First-principles data

As measured, Bi2ErO4Cl (P4/mmm) has a volume of 16.37 Å³/atom (diffraction). With r2SCAN, we obtain for tetragonal Bi2ErO4Cl (space group P4/mmm) an average volume per atom of 16.5 Å³ per atom.
With RPBE, we obtain for an orthorhombic NiYGe(101) slab (space group Pnma) a RPBE ΔE_ads(*O) of -1.674 eV.
With r2SCAN+rVV10, we obtain for a neutral Cu vacancy in CuHg2AlTe4 (space group I-4) (Cu-rich) an E_form of 0.22 eV.
With r2SCAN+U ΔSCF, scaled to measurement, we obtain for cubic YLiRb2I6 (space group Fm-3m) an estimated energy of the first Ce³⁺ 4f–5d absorption band of 3.16 eV.
Calculations on an orthorhombic ZnMg2O3(130) slab (space group Immm) with r2SCAN+rVV10 yield an ionization energy (IE) calculated with a semilocal XC functional of 5.10 eV and an electron affinity χ from a semilocal functional of 1.46 eV.
Experimentally, NbLi2OF5 (Li2ZrF6 type, P-31m) has a density of 3.8 g/cm³ (powder). With r2SCAN+rVV10, we obtain for monoclinic NbLi2OF5 (space group Cm) a ρ of 3.82 g cm⁻³, an energy above the convex hull of competing phases of -4 meV atom⁻¹ and a cohesive energy of the solid of 5.18 eV atom⁻¹.
Calculations on interstitial Cl in cubic BaZrO3 (space group Pm-3m) with r2SCAN, against HSE06's band edges yield a donor depth below Ec of 2.89 eV, an acceptor level above the VBM of 1.80 eV and a deepest defect transition level, from the nearer of the VBM and CBM of 1.80 eV.
Calculations on the (010) surface of ZnMnSi2O6 (space group C2/c) with r2SCAN yield an E_vac − E_VBM of 5.26 eV.
With r2SCAN, we obtain for an orthorhombic Al5Ni2Ba(013) slab (space group Immm) (nonmagnetic calculation) a workfunction of 3.75 eV.
With r2SCAN, we obtain for orthorhombic Ba4TeSCl4 (space group Pmn2_1) (nonmagnetic calculation) an enthalpy of formation of -2.58 eV atom⁻¹.
With r2SCAN+U, we obtain for an orthorhombic NiCu2TeO6(111) slab (space group I2_12_12_1) (remark: may be polar) a surface energy of 1.03 J m-2.
Calculations on a rhombohedral Sn15GeS32(11-20) slab (space group R-3m) with r2SCAN yield a surface energy of 0.42 J m-2.
Calculations on the neutral Te vacancy in arsenopyrite-type RuSbTe (under tellurium-rich conditions) with r2SCAN+rVV10 yield an E_form of 4.04 eV.
Calculations on a tetragonal AlCd2AgTe4(101) slab (space group I-42m) with r2SCAN+rVV10 yield a surface energy of 0.44 J m-2.
Calculations on interstitial Cu in hexagonal V3SiC2 (space group P6_3/mmc) with r2SCAN yield an interstitial copper binding energy of -1.68 eV, a relaxation volume of one Cu interstitial of 11.6 Å3 and a change in total magnetization of the cell upon insertion of one Cu atom of 0.00 Bohr magnetons.
With r2SCAN+U (on a learned potential's structures, which DFT didn't relax again where its forces were small, with any size correction from that potential's own relaxations), we obtain for monoclinic Cr2MnNa2O6 (space group C2/m) an interstitial Cu migration barrier along the lowest-energy path of 0.892 eV.
Calculations on TiV3 (space group Fm-3m) with r2SCAN yield a shear modulus of 52 GPa and a modulus of elasticity in tension of 133 GPa.
Calculations on orthorhombic Mg2BaF6 (space group Pnma) with HSE06 yield a calculated minimum direct band gap of 9.09 eV.
With r2SCAN, we obtain for orthorhombic IrTi (space group Cmmm) a net magnetization of 0.00 μB/atom.
With G0W0 with spin-orbit coupling, we obtain for CsI7 (space group Cmcm) a calculated VBM–CBM gap of 1.91 eV.
Experimentally, Bi0.5Y0.5VO4 (alloy, I41/amd) has a band gap of 2.7 eV (diffuse reflectance onset). Calculations on tetragonal V2BiYO8 (space group I-4m2) with HSE06 yield a calculated VBM–CBM gap of 4.06 eV.
With the study of doping limits (r2SCAN, against HSE06's band edges), we obtain for Ge2SiO6 (space group P42/mnm) a p-type doping limit above the VBM of 0.44 eV and an n-type doping limit below the conduction band minimum of -0.07 eV.
With r2SCAN+rVV10, we obtain for monoclinic Mg2Ca2P3 (space group C2/m) a shear modulus of 41 GPa and a modulus of elasticity in tension of 101 GPa.
Calculations on a monoclinic GaPdNi3La(111) slab (space group P2/m) (nonmagnetic calculation) with r2SCAN yield a workfunction of 3.79 eV.